Calculated properties

1. rhombohedral BeMg2Zn2Te5 [#160], uniaxial strain ∥ [1-100]: +1.2%: PBEsol volume 28.9 Å³ per atom
2. orthorhombic Al4S4TeSe [#44]: PBEsol volume 24.4 Å³ per atom
3. rhombohedral Nb2VMoC4 [#160]: PBEsol volume 10.2 Å³ per atom
4. rhombohedral Sc2ZnAl3 [#166], ε_biax = +1.5% in the (0001) plane: r2SCAN-L volume 17.8 Å³ per atom
5. Rb2TeO3 [P321], +1.5% biaxial strain in the (0001) plane: optB86b-vdW volume 23.1 Å³ per atom [experiment: unstrained Rb2TeO3 (C2/m): volume 22.73 Å³/atom (diffraction)]
6. hexagonal LiSrP [#187]: PBEsol volume 21.8 Å³ per atom
7. FePt4 [C2/m]: PET-OMat-S (machine-learned potential) volume 15.0 Å³ per atom
8. tetragonal InHf2Ti [#123]: r²SCAN volume 20.8 Å³ per atom